| Formula | Symmetry | System | lab value | Functional | Remark | Result |
|---|---|---|---|---|---|---|
| rock-salt CaS | Fm-3m | -0.8% biaxial strain in the (111) plane | - | PET-OMat-S (machine-learned potential) | - | mean lattice thermal conductivity at 300 K 24.58 W/(m K); lattice thermal conductivity across the c axis at 300 K 24.62 W/(m K); lattice thermal conductivity along the c axis at 300 K 24.49 W/(m K); mean lattice thermal conductivity at 300 K with a single isotope of each element 26.42 W/(m K) |
| zincblende BN | - | (111)-plane biaxial strain: +0.5% | BN (cubic, F-43m): hole mobility 500 cm²/(V s) (300 K, p-type, acceptor concentration 5e18 cm-3); BN (zincblende, F-43m): electron mobility 200 cm²/(V s) (n-type, highest achieved, donor density 6e16 cm-3) | PBEsol on HSE06 bands+SOC | - | electron mobility at 300 K (mean over directions) 1065 cm²/(V s); electron mobility at 300 K (in the strained plane, on average) 1052 cm²/(V s); electron mobility at 300 K (normal to the strained plane) 1090 cm²/(V s); hole mobility at 300 K (mean over directions) 338.1 cm²/(V s); hole mobility at 300 K (in the strained plane, on average) 266.7 cm²/(V s); hole mobility at 300 K (normal to the strained plane) 480.9 cm²/(V s) |
| ZrWN | P3m1, trigonal | - | - | LDA | - | formation energy -1.1 eV/atom |
| AlN | - | at 3 gigapascals | AlN (P63mc) at ambient pressure: thermal conductivity 285 W/(m K) (300 K); AlN (wurtzite, P63mc) at ambient pressure: thermal conductivity 180 W/(m K) (ceramic), thermal conductivity 260 W/(m K) | PBEsol | - | lowest optical phonon at the zone centre (negative if imaginary) 235.3 cm⁻¹; mean lattice thermal conductivity at 300 K 342.4 W/(m K); lattice thermal conductivity across the c axis at 300 K 354.6 W/(m K); lattice thermal conductivity along the c axis at 300 K 318.0 W/(m K); mean lattice thermal conductivity at 300 K with a single isotope of each element 342.8 W/(m K) |
| NaInO2 | R-3m | -2.25% uniaxial strain along [0001], other dimensions held | - | PBE+D4 | - | mean electron effective mass 0.27 m_e |
| AgAlSi | P4/nmm, tetragonal | - | - | PBE+D3(BJ) | - | bulk modulus 86 GPa |
| TiNbCN | Pmm2, orthorhombic | - | - | r²SCAN | - | density of states within about 0.2 eV of the Fermi level 0.648 states/eV per atom; mean Fermi velocity 2.779 10⁵ m/s; Drude plasma energy (mean over directions) 3.796 eV; resistivity times mean free path, ρλ (mean over directions) 11.48 10⁻¹⁶ Ω m² |
| KNO3 | R3m, rhombohedral | at 8 gigapascals | - | PBEsol | without LO-TO splitting | highest zone-center phonon frequency 1383 cm-1 |
| zinc-blende GaAs | F-43m | -3% biaxial strain in the (111) plane | unstrained GaAs (F-43m): band gap 1.35 eV (direct) | GW (G₀W₀@PBE) | - | computed band gap 1.3 eV |
| ZrPtSi | F-43m, cubic | - | - | GW (G₀W₀@PBE) | - | computed smallest direct gap 2.455 eV |
| GeSSe | P3m1, trigonal | - | - | HSE06 | - | computed smallest direct gap 1.445 eV |
| WMo2 | P-3m1, trigonal | - | - | r²SCAN | - | resistivity from phonons at 300 K (in the basal plane) 5.644 μΩ cm; resistivity from phonons at 300 K (along c) 5.363 μΩ cm; electron-phonon coupling constant λ 0.355; electrons' mean free path at 300 K 14.47 nm |
| MoAg2 | Immm | on the lattice of MoPt2 | - | MS2 | - | computed band gap 0.0 eV |
| hexagonal HfB2 | - | - | shear modulus 228 GPa, Young's modulus 500 GPa (polycrystal) | PBEsol | - | density of states within about 0.4 eV of the Fermi level 0.089 states/eV per atom; shear modulus (Hill average) 257.9 GPa; Young's modulus (Hill average) 584.7 GPa; elastic constant C11 630.0 GPa; elastic constant C12 65.25 GPa; elastic constant C13 133.4 GPa |
| rock-salt NbC | Fm-3m | at 7.5 GPa | NbC (Fm-3m) at ambient pressure: shear modulus 182 GPa, Young's modulus 580 GPa; NbC (rock salt, Fm-3m) at ambient pressure: C11 620 GPa (single crystal), C12 200 GPa (single crystal) | PBE | - | density of states within about 0.2 eV of the Fermi level 0.362 states/eV per atom; mean Fermi velocity 8.188 10⁵ m/s; shear modulus (Hill average) 216.4 GPa; Young's modulus (Hill average) 533.8 GPa; elastic constant C11 734.4 GPa; elastic constant C12 132.5 GPa |
| rocksalt ScN | Fm-3m, cubic | - | ScN (Fm-3m): highest zone-centre phonon 340.7 cm⁻¹ (film, spectroscopic ellipsometry) | SevenNet-l3i5 (machine-learned potential) | without LO-TO splitting | highest zone-center phonon frequency 303 cm-1 |
| MgZnSe2 | R-3m, rhombohedral | - | - | PBE | - | formation energy -0.8 eV/atom |
| LiSbTe2 | R-3m, rhombohedral | - | - | LDA | - | hole mass (harmonic mean over directions) 0.491 m_e; shear modulus (Hill average) 23.62 GPa; Young's modulus (Hill average) 58.85 GPa; elastic constant C11 76.74 GPa; elastic constant C12 21.40 GPa |
| AgCuSn2 | P-3m1, trigonal | - | - | PBEsol | - | bulk modulus 83 GPa |
| omega-phase Ti | - | - | Ti (P63/mmc): plasma energy 2.52 eV (Drude fit by eye to infrared optical constants) | r²SCAN | - | density of states within about 0.2 eV of the Fermi level 0.803 states/eV per atom; mean Fermi velocity 2.252 10⁵ m/s; Drude plasma energy (mean over directions) 2.692 eV; Drude plasma energy (in the basal plane) 2.649 eV; Drude plasma energy (along c) 2.775 eV; resistivity times mean free path, ρλ (mean over directions) 20.00 10⁻¹⁶ Ω m² |
| HT-LiCoO2 | - | (0001)-plane biaxial strain: +1.2% | - | PBEsol | doubtful | computed band gap 0.9 eV |
| AlPt | Pm-3m, cubic | in the unit cell of ScPt | - | revPBE | - | density of states within about 0.2 eV of the Fermi level 0.412 states/eV per atom |
| ScAlN2 | R-3m, rhombohedral | - | - | PBEsol | - | elastic constant C33 510.8 GPa; elastic constant C44 144.1 GPa; Poisson's ratio (Hill average) 0.220; longitudinal speed of sound in a polycrystal 10.25 km/s; transverse speed of sound in a polycrystal 6.141 km/s; elastic Debye temperature 946.6 K |
| hcp Mg | P63/mmc | - | highest zone-centre phonon 7.23 THz (hcp, 290 K, Γ3+ mode, from force-constant fit to measured phonon data) | PBEsol | without LO-TO splitting | highest zone-center phonon frequency 252 cm-1 |
| Sr2NBr | R-3m, rhombohedral | - | volume 24.37 Å³/atom (diffraction) | LDA | - | volume 23 Å³/atom |
| zinc-blende CdS | F-43m | - | CdS (hexagonal, P63mc): shear modulus 15 GPa (293 K, polycrystal average from single-crystal data), Young's modulus 42 GPa (polycrystal, 293 K), Poisson's ratio 0.38 (polycrystal, 293 K) | PBEsol | - | shear modulus (Hill average) 17.33 GPa; Young's modulus (Hill average) 47.56 GPa; elastic constant C11 74.44 GPa; elastic constant C12 55.64 GPa; elastic constant C44 26.09 GPa; Poisson's ratio (Hill average) 0.372 |
| MgCdSe2 | P3m1, trigonal | - | - | GLLB-SC | - | hole mass (harmonic mean over directions) 0.467 m_e |
| wurtzite ZnS | - | (0001)-plane biaxial strain: +2% | unstrained ZnS (P63mc): volume 19.81 Å³/atom (diffraction) | PET-OMat-S (machine-learned potential) | - | volume 21 Å³/atom |
| Zr2Ir | I4/mcm | - | - | LDA | - | volume 19 Å³/atom |
| Hf3TiN4 | P-6m2 | - | - | PBEsol | - | density 12.15 g/cm³; mean distance to the nearest neighbour 2.211 Å; lattice constant a 3.081 Å; lattice constant c 10.63 Å; mean distance from the Ti site to its 6 nearest neighbours 2.176 Å |
| HfZrC2 | P4/mmm | - | - | PBEsol | without LO-TO splitting | highest zone-center phonon frequency 562 cm-1 |
| AlB2-type LuB2 | - | - | - | r²SCAN | - | resistivity from phonons at 300 K (in the basal plane) 10.14 μΩ cm; resistivity from phonons at 300 K (along c) 10.39 μΩ cm; electron-phonon coupling constant λ 0.371; electrons' mean free path at 300 K 11.95 nm |